1. SnSi2O6 (C222): DFT (r2SCAN) (remark: doubtful: it includes the strain energy of another functional's geometry) formation enthalpy -2.49 eV per atom
2. M-YTaO4 (C2/c): DFT (PBE) (remark: doubtful: it includes the strain energy of another functional's geometry) formation enthalpy -3.34 eV per atom [experiment: formation enthalpy = -2067 kJ/mol (powder, 298 K, oxide melt solution calorimetry)]
3. Rh2O3(II)-type In2O3: DFT (PBEsol) (remark: doubtful: it includes the strain energy of another functional's geometry) formation enthalpy -1.64 eV per atom [experiment: In2O3 (Ia-3): formation enthalpy = -930.9 kJ/mol (298 K)]
4. CsGdZnSe3 (Cmcm): PBE+U formation enthalpy -1.65 eV per atom
5. Ta2TiVC4 (Pmmm): DFT (PBEsol) formation enthalpy -0.69 eV per atom
6. Sr2MoNbO6 (P4/mmm): DFT (PBE) (remark: doubtful: it includes the strain energy of another functional's geometry) formation enthalpy -2.58 eV per atom
7. Eu3Ni2In7 (Cmmm): PBE+U formation enthalpy -0.34 eV per atom
8. Pb2SnTiO6 (P4/mmm): DFT (PBE) formation enthalpy -1.69 eV per atom
9. ScBiMn2O6 (R3): DFT (PBE) (remark: doubtful: it includes the strain energy of another functional's geometry) formation enthalpy -2.00 eV per atom
10. RuCu3 (Fm-3m): DFT (PBE) formation enthalpy 0.32 eV per atom
11. Mo3ReS8 (Imm2): DFT (LDA) formation enthalpy -1.11 eV per atom
12. Rb4HfSe4 (P-43m): optB88-vdW (remark: doubtful: it includes the strain energy of another functional's geometry) formation enthalpy -1.31 eV per atom
13. Ti3Pt3GeSi2 (P-62m): DFT (PBE) formation enthalpy -0.89 eV per atom
14. Ge5Si7 (P3m1): TPSS (remark: doubtful: it includes the strain energy of another functional's geometry) formation enthalpy 0.04 eV per atom
15. Ge2Sb2Se5 (Cm): DFT (PBE) formation enthalpy -0.21 eV per atom
16. CsHgAs3O6 (R3): DFT (PBEsol) formation enthalpy -1.12 eV per atom
17. SbP4TaO10 (Pc): r2SCAN+D3(BJ)-ATM (remark: doubtful: it includes the strain energy of another functional's geometry) formation enthalpy -1.79 eV per atom
18. Ba2TiNbO6 (P4/mmm): DFT (PBEsol) formation enthalpy -3.11 eV per atom
19. AgZn (P4/mmm), started as Cmmm: rSCAN (remark: doubtful: it includes the strain energy of another functional's geometry) formation enthalpy -0.03 eV per atom [experiment: AgZn (Pm-3m): formation enthalpy = -13 kJ/mol]
20. Fe7Si4 (P-6m2): PET-OMat-S (machine-learned potential) formation enthalpy -0.27 eV per atom
21. WSnSe4 (P-6m2): rev-vdW-DF2 formation enthalpy -0.21 eV per atom
22. HfVCSi (R3m): DFT (PBEsol) formation enthalpy -0.56 eV per atom
23. Li2NbBiO6 (R3), R3 order with 50% unlike pairs: DFT (PBEsol) formation enthalpy -1.84 eV per atom
24. BaHg2Si2S7 (Pc): DFT (PBEsol) formation enthalpy -0.72 eV per atom